CdI2-type hafnium(IV) selenide (-1.2% (0001) biaxial strain) was studied in rVV10, where its calculated direct gap E_g,dir equals 1.374 eV. When unstrained HfSe2 (1T, P-3m1) is measured, the smallest direct gap is 2.02 eV (reflectivity).
CdHgMg4S6 [P3m1] was studied in PET-OMat-S (machine-learned potential), where its V/N equals 24 Å³ per atom.
Within DFT-LDA, PtSiZn [F-43m] is found to have an E_f of -0.4 eV atom⁻¹.
Within DFT (PBEsol), Ba3Cu2O5S2Sc2 [I4/mmm] (-2.25% [001] uniaxial strain) is found to have a lowest optical-branch frequency at the BZ center (negative for an imaginary mode) of 39.20 cm⁻¹, a one-third of the trace of the high-frequency dielectric tensor of 6.088 and a long-wavelength index of refraction (isotropic average) of 2.467.
Within HSE06 hybrid DFT, Ag2ZrCl6 [R-3] is found to have a calculated direct gap E_g,dir of 4.090 eV.
Within PET-MAD-S 1.6 (machine-learned potential), MgZn2O3 [I4/mmm] (+1.6% biaxial strain in the (001) plane, other dimensions held) is found to have a strain energy per atom of 5.734 meV atom⁻¹ and a mean in-plane stress (negative in compression) of 5.705 GPa.
Within r2SCAN meta-GGA, Ba4O8SiSn [Pm] is found to have an E_f of -2.8 eV atom⁻¹.
Within r2SCAN meta-GGA, BaPdSnSi2 [I4mm] (on the lattice of BaPdGeSi2) is found to have a DOS within ~0.2 eV of E_F of 0.310 states/eV per atom, an intraband plasma frequency ω_p (isotropic average) of 5.097 eV, a free-carrier plasma energy in the ab plane of 5.609 eV, a Drude plasma frequency for light polarized along c of 3.876 eV, an orientationally averaged ρλ figure of merit of 16.19 10⁻¹⁶ Ω m² and a ρλ figure of merit for basal-plane transport of 13.60 10⁻¹⁶ Ω m².
Within DFT (PBEsol), AsB4N2P [R3m] (-1% [0001] uniaxial strain) is found to have a V/N of 9 Å³ per atom.
Within HSE06 hybrid DFT, chalcopyrite copper gallium selenide [I-42d] (-0.8% [100] uniaxial strain) is found to have a calculated direct gap E_g,dir of 1.369 eV, a strain energy per atom of 0.240 meV atom⁻¹ and a tension-positive uniaxial stress of -0.432 GPa. In the lab, unstrained CuGaSe2 (chalcopyrite, I-42d) shows a band gap of 1.68 eV.
TiTaW2 [F-43m] was studied in DFT (PBEsol), where its bulk elastic modulus equals 235 GPa.
Au3Cu3Hf3Ti2Zr [Cmm2] was studied in BEEF-vdW, where its V/N equals 18 Å³ per atom.
PbHfO3 (lead hafnium oxide) [R3m] (external pressure of 5 GPa) was studied in optB88-vdW, where its calculated electronic band gap equals 2.8 eV. Experiment gives PbHfO3 (perovskite, Pbam) at ambient pressure a band gap of 3.4 eV (optical measurement).
CaLaSe2 [P4/mmm] was studied in DFT (PBEsol), where its θ_D from elastic constants equals 289.0 K.
La2MgO6Ti [C2/m] (+2.4% [001] uniaxial strain) was studied in r2SCAN meta-GGA, where its static dielectric constant ε_0 equals 37. As measured, unstrained La2MgO6Ti (P21/c) has a static permittivity of 27 (polycrystal, microwave parallel-plate resonator).
Ir3Ge [I4/mcm] was studied in SevenNet-0 (machine-learned potential), where its modulus of rigidity (Hill average) equals 50.71 GPa, its E_VRH equals 143.5 GPa, its elastic tensor component C11 equals 367.0 GPa, its elastic tensor component C12 equals 234.3 GPa, its elastic tensor component C13 equals 243.5 GPa and its elastic tensor component C33 equals 355.2 GPa.
Within r2SCAN meta-GGA, GaMn2Si [P4/mmm] (remark: doubtful) is found to have an E_f of -0.2 eV atom⁻¹.
Within QSGW, ZnSiN2 [R3m] is found to have a calculated electronic band gap of 3.0 eV.
Within r2SCAN meta-GGA, AsCa2Mg2P3Sr2 [Cm] (applied [001]–[010] shear of +1.5%) is found to have a strain energy per atom of 0.714 meV atom⁻¹ and a stress in shear of 0.604 GPa.
Within r2SCAN meta-GGA, SiSn7 [R3m] (-0.75% (11-20) biaxial strain) (remark: without LO-TO splitting) is found to have a highest-frequency Γ mode without LO–TO splitting of 328 cm⁻¹.
InNaSTe [Cc] was studied in MACE-MPA-0 (machine-learned potential), where its modulus of rigidity (Hill average) equals 7.63 GPa, its E_VRH equals 20.76 GPa, its VRH Poisson's ratio equals 0.360, its longitudinal wave speed c_L in a polycrystal equals 3.029 km s⁻¹, its transverse acoustic velocity v_T in polycrystalline form equals 1.416 km s⁻¹ and its θ_D from elastic constants equals 148.8 K.
Within r2SCAN+D3(BJ), In2S3Sb2Te3 [R-3m] is found to have a V/N of 27 Å³ per atom.
Within r2SCAN+D3(BJ), SbSBr (antimony sulfide bromide) [C2/m] (external pressure of 2 GPa) is found to have a lowest optical-branch frequency at the BZ center (negative for an imaginary mode) of 52.61 cm⁻¹.
Ca2Os2Si2C [C2/m] was studied in r2SCAN meta-GGA, where its calculated density equals 7.209 g/cm^3, its mean nearest-neighbour (NN) spacing equals 2.254 Å, its lattice constant a equals 10.95 Å, its cell parameter along the b axis equals 4.078 Å, its c-axis lattice parameter equals 7.119 Å and its conventional unit cell angle β equals 130.0 °.
GeHf2S4Se2 [Cm] (under uniaxial strain of -1.5% in the [010] direction, other dimensions fixed) was studied in r2SCAN-L, where its calculated electronic band gap equals 0.4 eV.
NiSi2Zr2 [Immm] was studied in PBEsol+DMFT, where its largest long-lived d-shell local moment in the paramagnetic state equals 0.072 μB, its max. instantaneous d moment equals 1.014 μB and its quasiparticle mass renormalization equals 1.083.
PtNi2Co3 [P4/mmm] was studied in r2SCAN meta-GGA, where its E_f equals 0.0 eV atom⁻¹.
AgTi3 [Pm-3n] (-2% (001) biaxial strain) was studied in DFT-LDA, where its DOS within ~0.2 eV of E_F equals 1.260 states/eV per atom.
Within DFT (PBEsol), GeIr6Si [I-42m] (+1.5% [001] uniaxial strain) is found to have a lowest optical-branch frequency at the BZ center (negative for an imaginary mode) of 66.29 cm⁻¹.
Within r2SCAN meta-GGA, Au2Ga2Se3Te [C2] is found to have a V/N of 26 Å³ per atom.
ScNb2Mn3 [P4/mmm] (at 4 GPa) was studied in MACE-MPA-0 (machine-learned potential) (remark: without LO-TO splitting), where its highest-frequency Γ mode without LO–TO splitting equals 245 cm⁻¹.
Within HSE06 hybrid DFT, Ag2CO3 [P21/m] (+0.75% shear strain between [001] and [010]) (remark: without LO-TO splitting) is found to have a highest-frequency Γ mode without LO–TO splitting of 1560 cm⁻¹.